Simulation summary

| Crystal | Symmetry | Case | Functional | Remark | Result | expt. |
|---|---|---|---|---|---|---|
| WMo3Se2Te6 | #25 | - | rev-vdW-DF2 | - | formation energy -0.30 eV per atom | - |
| GeSi9 | #8 | point defect In_Si (site 3 of 9), 1 out of 27 | GGA-PBEsol | doubtful | ΔE_sub 1.07 eV | - |
| spinel cobalt(II) chromite | #227 | - | GGA-PBE | not the ground state | formation energy -1.62 eV per atom | formation enthalpy = -1432.2 kJ/mol, or -2.1205 eV/atom (spinel, 298 K) |
| Pb2SeTe | #6 | point defect Pb_Te^0 (site 3 of 3), 24-atom simulation cell | GGA-PBE | doubtful: the moment doesn't fit the electron count, so bands are partly filled on this k-mesh | calculated highest occupied to lowest unoccupied eigenvalue gap 0.000 eV | - |
| wurtzite carborundum | - | point defect Si_C^0, +1.5% biaxial (0001) strain, 36-atom supercell, C-rich conditions | PET-OMAD-S (machine-learned potential) | - | E_f 3.89 eV | - |
| PdCo2Mn(110) slab | #99 | slab thickness = 3.9 Å | PET-OMat-S (machine-learned potential) | - | surface energy σ 1.92 J/m² | - |
| GeSi4C5 | #8 | point defect B_C (site 4 of 5), 1 out of 15 | GGA-PBEsol | - | calculated largest energy gap near the Fermi level 1.110 eV; calculated highest occupied to lowest unoccupied eigenvalue gap 0.000 eV | - |
| SnGeO4 | #65 | - | DFT-LDA | - | unit-cell edge length a 6.395 Å; unit cell dimension b 6.503 Å; c 3.042 Å | - |
| Sm-type metallic lithium(11-20) slab | - | slab thickness = 7.7 Å | MEAM (force field) | - | surface energy σ 0.41 J/m² | - |
| GeHfSn4N8 | Pm | - | GGA-PBE | - | Sn–neighbour distance averaged over the 4 closest atoms 2.058 Å; Hf–neighbour distance averaged over the 4 closest atoms 2.031 Å | - |
| ZnCd2MgS4 | #156 | - | GGA-PBEsol | - | lowest q = 0 optical phonon frequency ν_opt (minus sign if imaginary) 32.09 cm^-1; average ε∞ 5.615; isotropically averaged refractive index n(λ → ∞) 2.370 | - |
| MoW2S3Se3 | - | freestanding sheet | HSE03 | doubtful | ionization potential (IP) 5.61 eV | - |
| BaSrAg4O4 | I-4m2 | - | GGA-PBEsol | doubtful: the cell and its end members may not have kept one structure | formation energy referenced to the I41/amd phases of BaAg2O2 and SrAg2O2 5.447 meV atom⁻¹ | - |
| Zn3Mg2O5 | #44 | point defect N_O (next to 3 Mg and 1 Zn), 10% N substitution | GGA-PBEsol | - | total spin magnetic moment of the cell 0.999 μ_B; maximum site-projected spin moment 0.444 μ_B | - |
| ZnCdMg2S4 | #121 | point defect Sb_Zn, +1.2% (001) epitaxial strain, dopant fraction 1/4 | GGA-PBE | - | unit-cell edge length a 5.781 Å; c 11.43 Å; mean distance between the dopant and its 4 nearest neighbours 2.733 Å; change in average atomic volume 3.077 % | - |
| GeBiSbTe4 | - | point defect V_Te^0 (next to 3 Bi and 3 Ge) in a sheet, 28-atom simulation cell | HSE06@PBE | doubtful | ionization potential (IP) 4.44 eV | - |
| rhombohedral bismuth iodide | - | freestanding sheet, number of layers: 1 | PBE0@PBE | - | calculated minimum direct band gap 4.204 eV | bulk BiI3 (R-3): smallest direct gap = 1.96 eV (single crystal, spectroscopic ellipsometry) |
| anti-CdI2-type dititanium monoxide(11-20) slab | - | slab thickness = 5.9 Å | GGA-PBEsol | - | electronic DOS in a window of about ±0.2 eV centered on the Fermi energy 1.008 states/eV per atom | - |
| Ag3Mg(100) slab | #139 | slab thickness = 8.1 Å | r²SCAN | - | WF 4.00 eV | - |
| α-tin(II) selenide | - | freestanding sheet, number of layers: 2 | optB88-vdW | - | electron affinity (EA) 3.68 eV | SnSe (orthorhombic (GeS-type, Pnma)): electron affinity = 4.03 eV ((100) face, photoemission plus optical absorption) |
| Ti2Hf2CN3 | #166 | point defect V_N^0 (next to 3 Hf and 3 Ti), 32-atom simulation cell | GGA-PBEsol | - | electronic DOS in a window of about ±0.4 eV centered on the Fermi energy 0.302 states/eV per atom | - |
| CsFe2As2 | I4/mmm | (101) surface, 10.8 Å film | GGA-PBEsol | - | electronic DOS in a window of about ±0.2 eV centered on the Fermi energy 0.852 states/eV per atom; spin polarization around the Fermi energy -49.37 %; maximum site-projected spin moment 2.213 μ_B | - |
| Hf2ZrTiO8 | Pm | neutral Hf vacancy (site 1 of 2), 24-atom cell | GGA-PBE | - | average outward relaxation of the first-neighbor shell around the defect 0.174 Å; maximum host-atom displacement 0.363 Å | - |
| chalcopyrite magnesium silicon arsenide | #122 | - | HSE06@PBE | - | calculated electronic band gap 1.75 eV | optical gap = 1.83 eV (at an unstated temperature) |
| PbCdSSe | R3m | (11-20) surface, 8.5 Å film | BLYP | - | calculated electronic band gap 1.77 eV | - |
| rock-salt PbTe | Fm-3m | (001) surface, 19.7 Å film | r2SCAN+rVV10 | doubtful: it includes the strain energy of another functional's geometry | surface energy σ 0.33 J/m² | - |
| Ge3Si6C | Cm | neutral H interstitial, 30-atom cell, from the pure elements | GGA-PBEsol | - | E_f -0.28 eV | - |
| ZnSn3O4 | I4mm | sheet, 3 layers | B3LYP | - | calculated minimum direct band gap 2.940 eV | - |
| CuIn2 | C2/m | (010) surface, 6.9 Å film | RPBE | doubtful | electronic DOS in a window of about ±0.2 eV centered on the Fermi energy 0.414 states/eV per atom | - |
| C15 V2Hf | - | neutral vanadium-on-Hf antisite, 24-atom supercell, V-rich conditions | MACE-MPA-0 (machine-learned potential) | - | E_f 0.26 eV | - |
| indium(II) selenide (InSe) | - | point defect Ga_In in a sheet, 1 out of 16 | r²SCAN | - | ionization potential (IP) 5.66 eV | - |
| Na4GeO3 | Cc | - | GGA-PBEsol | - | electron band mass 1.65 mₑ | - |